YScInN<sub>3</sub> in P3m1 by GW (G0W0 from PBE) → calculated band gap 1.99 eV
ordered Ga<sub>0.5</sub>Al<sub>0.5</sub>Sb in P3m1, -1.5% uniaxial strain parallel to [11-20] by PBEsol (remark: doubtful: the gap is so narrow that the bands may be inverted) → hole mass (harmonic mean over directions) 0.079 m_e
NiAl2F9 in Cmcm by r2SCAN → net magnetic moment 0.00 μB per atom
InGaO<sub>3</sub> in R3c by PBE (remark: without LO-TO splitting) → highest zone-center phonon frequency 604 cm⁻¹
ordered Mg<sub>0.5</sub>Zn<sub>0.5</sub>SnO<sub>3</sub> in R3 by r2SCAN+rVV10 → hole mass (harmonic mean over directions) 2.050 m_e, shear modulus (Hill average) 71.35 GPa, Young's modulus (Hill average) 187.7 GPa, elastic constant C11 314.9 GPa, elastic constant C12 146.7 GPa
ordered CsPbCl<sub>1.5</sub>Br<sub>1.5</sub> in P4mm, 2 GPa by PBEsol → change in volume -7.865 %
Sr<sub>2</sub>SBr<sub>2</sub> in Ibam by MACE-MPA-0 (machine-learned potential) (remark: without LO-TO splitting) → highest zone-center phonon frequency 275 cm⁻¹
Mg<sub>2</sub>CdZn<sub>3</sub>O<sub>6</sub> in Pmmm, (001) biaxial strain, ε = -0.8% by r2SCAN → volume 10.2 Å³ per atom
ordered Cd<sub>0.5</sub>Zn<sub>0.5</sub>Se<sub>0.5</sub>Te<sub>0.5</sub> in Pmm2 by r2SCAN → lowest optical phonon at the zone centre (negative if imaginary) 49.15 cm⁻¹
ordered W<sub>0.5</sub>Mo<sub>0.5</sub>Se<sub>2</sub>, free-standing 2D crystal, -2% equibiaxial in-plane strain by HSE06 → ionization potential 5.55 eV
Ba<sub>3</sub>PbNb<sub>2</sub>O<sub>9</sub> in P6<sub>3</sub>/mmc, (0001) biaxial strain, ε = +0.5% by AM05 → calculated band gap 2.63 eV
ordered AlAs<sub>0.5</sub>Sb<sub>0.5</sub> in Cm, ordered Cm structure with 44% unlike-atom pairs by PBE+D3(BJ) (remark: doubtful: it includes the strain energy of another functional's geometry) → formation energy -0.21 eV per atom
Bi<sub>2</sub>TaOsO<sub>8</sub> in I-4 by SevenNet-0 (machine-learned potential) → formation energy -1.63 eV per atom
ZrGe<sub>3</sub>Si<sub>2</sub>N<sub>8</sub> in Pm by LDA (remark: doubtful: it includes the strain energy of another functional's geometry) → formation energy -0.84 eV per atom
FeCuSi<sub>4</sub> in R-3m by PBEsol → density of states within about 0.2 eV of the Fermi level 0.345 states/eV per atom
MoCr<sub>3</sub>O<sub>8</sub> in Cmmm, 1.5 GPa by SevenNet-0 (machine-learned potential) → volume 10.6 Å³ per atom
K<sub>2</sub>TiAs<sub>2</sub> in Ibam by PET-OMAD-S (machine-learned potential) → bulk modulus 23 GPa
Zr<sub>3</sub>GeO<sub>8</sub> in Pmmm, +1% uniaxial strain parallel to [010] by LAK → volume 12.4 Å³ per atom [experiment: unstrained Zr3GeO8 (I-42m): volume 10.91 Å³/atom (diffraction)]
BaCaNI in Pmm2, 1 GPa by PET-OMat-S (machine-learned potential) → volume 33.4 Å³ per atom
Fe2CoNi2 in R-3m, +1.5% biaxial strain in the (0001) plane by PBEsol → net magnetic moment 1.59 μB per atom
rock salt VC by r2SCAN (remark: without LO-TO splitting) → highest zone-center phonon frequency 535 cm⁻¹
BaLiTeF in P4/nmm, (110) biaxial strain, ε = -1.6% by PET-MAD-S 1.6 (machine-learned potential) → volume 24.3 Å³ per atom
Ni<sub>7</sub>Al<sub>2</sub>Ga<sub>2</sub> in P-6m2 by vdW-DF → density of states within about 0.4 eV of the Fermi level 0.635 states/eV per atom
MoP in Fm-3m by revTPSS (remark: doubtful: it includes the strain energy of another functional's geometry) → formation energy 0.01 eV per atom